BaHI (P4/nmm): calculated and measured properties

### Density
| source | value | notes |
|---|---|---|
| PBE | 4.97 g/cm³ | calculated |
| LDA | 5.569 g/cm³ | calculated |
| rev-vdW-DF2 | 5.2 g/cm³ | calculated |
| r2SCAN+rVV10 | 5.16 g/cm³ | calculated |
| HSE06 | 5.02 g/cm³ | calculated |
| r2SCAN | 5.01 g/cm³ | calculated |
| PBEsol | 5.36 g/cm³ | calculated |
| HSE06+D3 | 5.39 g/cm³ | calculated |
| expt. | 4.8 g/cm³ | PbClF type, 298 K |

### Lattice constant a
| source | value | notes |
|---|---|---|
| PBEsol | 4.668 Å | calculated |
| LDA | 4.625 Å | calculated |
| r2SCAN | 4.738 Å | calculated |
| expt. | 4.818 Å | PbFCl type |
| expt. | 4.828 Å | PbFCl type |
| expt. | 4.83 Å | tP6 |

### Volume
| source | value | notes |
|---|---|---|
| r2SCAN | 29.28 Å³/atom | calculated |
| rev-vdW-DF2 | 28.22 Å³/atom | calculated |
| r2SCAN+rVV10 | 28.46 Å³/atom | calculated |
| PET-OMAD-S (machine-learned potential) | 27.58 Å³/atom | calculated |
| PBE+D3(BJ) | 28.76 Å³/atom | calculated |
| LDA | 26.36 Å³/atom | calculated |
| HSE06+D3 | 27.23 Å³/atom | calculated |
| HSE06 | 29.24 Å³/atom | calculated |
| PBE | 29.54 Å³/atom | calculated |
| PET-MAD-S 1.6 (machine-learned potential) | 28.98 Å³/atom | calculated |
| PET-OMAD-S+D3(BJ) (machine-learned potential) | 26.04 Å³/atom | calculated |
| PBEsol | 27.38 Å³/atom | calculated |
| expt. | 28.73 Å³/atom | diffraction |
| expt. | 30.56 Å³/atom | diffraction |